First-principles data

BLYP gives Au6InSn2 (C2/m) (applied [100]–[010] shear of +1.5%) a computed energy band gap of 0.00 eV.

r2SCAN gives cubic hafnium(IV) nitride (I-43d) (biaxially strained by -1.5% in the (110) plane) a computed energy band gap of 1.30 eV. Measurements on unstrained Hf3N4 (cubic Th3P4 type, I-43d) find a band gap of 1.8 eV (nearly direct; spectroscopy combined with theory, soft X-ray spectroscopy).

HSE06 gives CsInMo2O8 (P-3m1) a computed energy band gap of 5.87 eV.

HSE12s predicts that B20 manganese monogermanide (under uniaxial strain of +3% in the [001] direction, other dimensions fixed) has a computed energy band gap of 0.00 eV. In the lab, unstrained MnGe (P213) shows a band gap of 0 eV (a metal, no gap).

SOGGA gives C6Cl4S4 (P21/c) (uniaxial strain ∥ [001]: +2.4%) a computed energy band gap of 0.96 eV.

r2SCAN predicts that La12In3Al (P4/mmm) has a computed energy band gap of 0.00 eV.

SOGGA gives Zr4ZnCdS (P-1) a computed energy band gap of 0.00 eV.

HSE06 predicts that Pd6AuCu2Sn3 (Pmmm) (biaxially strained by -0.75% in the (010) plane) has a computed energy band gap of 0.00 eV.

GW (G₀W₀@HSE06) gives ScGaN2 (R-3m) (same cell size and shape as InGaN2) a computed energy band gap of 2.69 eV.

PBEsol+D3(BJ) gives C6H18SSi2 (C2/c) (2 GPa) a computed energy band gap of 5.01 eV.

HSE06 gives AlGeTaO6 (P42nm) (uniaxial strain ∥ [001]: +3%) a computed energy band gap of 3.55 eV.

HSE06 gives IrCoPbO6 (P-31c) a computed energy band gap of 0.00 eV.